Computed values

[vdW-DF-cx] Ir2PtNi (I-4m2), -0.75% biaxial strain in the (001) plane: cell volume per atom = 13.5 Å^3/atom
[SevenNet-0 (machine-learned potential)] Ca2FeO3 (P-3m1): cell volume per atom = 12.7 Å^3/atom
[DFT (PBEsol)] MnAu4 (C2/m) (remark: not the ground state): cell volume per atom = 16.5 Å^3/atom
[MACE-MPA-0 (machine-learned potential)] Ba3Bi4O9 (R32): cell volume per atom = 21.4 Å^3/atom
[HSE06 hybrid DFT] HfCdGa2 (P4/mmm): cell volume per atom = 18.2 Å^3/atom
[DFT (PBEsol)] ordered Si0.75Ge0.25O2 (P-4): cell volume per atom = 15.2 Å^3/atom
[DFT (PBEsol)] ordered PtSe0.5S0.5 (Fmmm): cell volume per atom = 19.8 Å^3/atom
[mBEEF] Bi2Si2O7 (C2/m), at 3 GPa: cell volume per atom = 13.6 Å^3/atom
[DFT (PBEsol)] InGa3P2Sb2 (P-4m2), -3% biaxial strain in the (001) plane: cell volume per atom = 24.6 Å^3/atom
[MACE-MPA-0 (machine-learned potential)] BaYCuS3 (Cmcm): cell volume per atom = 23.4 Å^3/atom
[r2SCAN meta-GGA] V2SiMoC4 (P3m1): cell volume per atom = 11.5 Å^3/atom
[rVV10] Zr3Te3SSe2 (Cm): cell volume per atom = 28.8 Å^3/atom
[DFT-LDA] ordered Hf0.5Ti0.5Al (P4/mmm): cell volume per atom = 16.6 Å^3/atom
[DFT-LDA] CuAu-ordered copper indium disulfide (P-4m2): cell volume per atom = 20.4 Å^3/atom [observed: CuInS2 (I-42d): volume = 21.22 Å³/atom (diffraction)]
[r2SCAN meta-GGA] LiTiRhPb (F-43m), -0.5% uniaxial strain along [001]: cell volume per atom = 16.0 Å^3/atom
[HISS+SOC] AlIn2GaPSb3 (Pm): cell volume per atom = 29.1 Å^3/atom
[r2SCAN meta-GGA] Mg3Zn3S4Se2 (P4mm): cell volume per atom = 17.9 Å^3/atom
[r2SCAN+SOC] La2PtAl3 (R-3m), at 2 GPa: cell volume per atom = 20.7 Å^3/atom
[r2SCAN meta-GGA] Sr3BeN2O (P4/mmm): cell volume per atom = 17.3 Å^3/atom
[r2SCAN+D3(BJ)] CuAgSe4O10 (P-1): cell volume per atom = 14.5 Å^3/atom
[r2SCAN+D3(BJ)-ATM+SOC] Ga7Sb5As2 (R3m): cell volume per atom = 26.8 Å^3/atom
[HSE06 hybrid DFT] ordered Si0.5Ge0.5 (Imm2), -2.4% biaxial strain in the (001) plane: cell volume per atom = 21.8 Å^3/atom
[r2SCAN meta-GGA] SrCuAs (P63/mmc): cell volume per atom = 22.4 Å^3/atom
[r2SCAN meta-GGA] Ba3SrBi2O (Immm): cell volume per atom = 36.0 Å^3/atom
[HSE06 hybrid DFT] ordered Hg0.75Zn0.25S (Amm2), at 2 GPa: cell volume per atom = 23.6 Å^3/atom
[DFT (PBEsol)] BaCaCdO3 (Cmcm): cell volume per atom = 17.6 Å^3/atom
[GFN1-xTB (tight binding)] Pb6HgSTe6 (R3m): cell volume per atom = 28.5 Å^3/atom
[r2SCAN meta-GGA] MgAgCl3 (R-3), +4.5% biaxial strain in the (0001) plane: cell volume per atom = 23.1 Å^3/atom
[DFT (PBEsol)] CrAlH6 (R-3): cell volume per atom = 7.7 Å^3/atom
[r2SCAN meta-GGA] Sr2Ru4Si3Ge (Amm2): cell volume per atom = 18.6 Å^3/atom
[DFT (PBEsol)] ScRh2NiB (P4/mmm): cell volume per atom = 12.8 Å^3/atom
[PET-MAD-S 1.6 (machine-learned potential)] Ba2Au (Cmce): cell volume per atom = 47.7 Å^3/atom